Computed values

Calculations on hafnium orthosilicate (Cmmm) with PBE yield a calculated largest energy gap near the Fermi level of 1.833 eV and a calculated energy gap between occupied and unoccupied states of 1.833 eV. As measured, HfSiO4 (amorphous) has a band gap of 6.0 eV. Calculations on a Ca_{Na} center in NaLi2H3 (P-3m1) (1 out of 9) with HSE06 yield a calculated largest energy gap near the Fermi level of 4.349 eV, a calculated energy gap between occupied and unoccupied states of 0.000 eV, a total magnetization of the cell of 1 μB and a maximum atom-resolved spin moment of 0.188 μB. With LDA, we obtain for silicon diselenide (C2/c) a calculated largest energy gap near the Fermi level of 1.550 eV and a calculated energy gap between occupied and unoccupied states of 1.550 eV. Experimentally, SiSe2 (phase not stated) has a band gap of 2.4 eV. With PBE, we obtain for a neutral S_{Al} center in GaAlS3 (P-1) (30-atom simulation cell) a calculated largest energy gap near the Fermi level of 0.674 eV and a calculated energy gap between occupied and unoccupied states of 0.202 eV. Calculations on a neutral O vacancy in delafossite CuRhO2 (R-3m) (under +3% of biaxial strain in the (0001) plane, 28-atom cell) with PBEsol (remark: doubtful) yield a calculated largest energy gap near the Fermi level of 0.692 eV. As measured, CuRhO2 (R-3m) has an optical gap of 1.9 eV (roughly, at an unstated temperature, by diffuse reflectance, on a powder). Calculations on ordered Sn0.125Si0.375Ge0.5 (P-43m) with HSE06@PBE yield a calculated largest energy gap near the Fermi level of 0.785 eV and a calculated energy gap between occupied and unoccupied states of 0.785 eV. With RPBE, we obtain for GeHf2O6 (C222) a calculated largest energy gap near the Fermi level of 4.567 eV and a calculated energy gap between occupied and unoccupied states of 4.567 eV. With PBEsol, we obtain for a Br_{S} center in zincblende zinc(II) sulfide (F-43m) (3.7% Br doping) a calculated largest energy gap near the Fermi level of 1.986 eV and a calculated energy gap between occupied and unoccupied states of 0.000 eV. When undoped ZnS (sphalerite, F-43m) is measured, the band gap is 3.6 eV. With HSEsol, we obtain for InGa2PAs2 (P3m1) a calculated largest energy gap near the Fermi level of 0.537 eV and a calculated energy gap between occupied and unoccupied states of 0.537 eV. Calculations on a 2D slab of BiSbSe2Te with PBE yield a calculated largest energy gap near the Fermi level of 0.954 eV and a calculated energy gap between occupied and unoccupied states of 0.954 eV. With B3LYP, we obtain for PZT 50/50 (Pm) a calculated largest energy gap near the Fermi level of 3.989 eV and a calculated energy gap between occupied and unoccupied states of 3.989 eV. With HSE06@PBE, we obtain for Mg3NH3 (Pm-3m) a calculated largest energy gap near the Fermi level of 4.398 eV and a calculated energy gap between occupied and unoccupied states of 4.398 eV. With PBE, we obtain for Ba2ZrTiO6 (P4mm) a calculated largest energy gap near the Fermi level of 2.374 eV and a calculated energy gap between occupied and unoccupied states of 2.374 eV. As measured, Ba2ZrTiO6 (alloy, Pm-3m) has a band gap of 3.3 eV (diffuse reflectance). Calculations on a neutral O_{i} center in MgZn2Te3 (P3m1) (24-atom simulation cell) with PBE0@PBE yield a calculated largest energy gap near the Fermi level of 2.742 eV and a calculated energy gap between occupied and unoccupied states of 2.742 eV. With HSE06@PBE, we obtain for Sb substituting for Zr in Zr2GeSiO8 (P-4m2) (1 in 4) a calculated largest energy gap near the Fermi level of 2.960 eV, a calculated energy gap between occupied and unoccupied states of 1.864 eV, a total magnetization of the cell of 1 μB and a maximum atom-resolved spin moment of 0.181 μB. Calculations on a neutral V_{Ba} center (site 2 of 2) in barium iodide (P31m) (27-atom simulation cell) with PBE (remark: doubtful: the moment doesn't fit the electron count, so bands are partly filled on this k-mesh) yield a calculated largest energy gap near the Fermi level of 3.444 eV and a calculated energy gap between occupied and unoccupied states of 0.000 eV.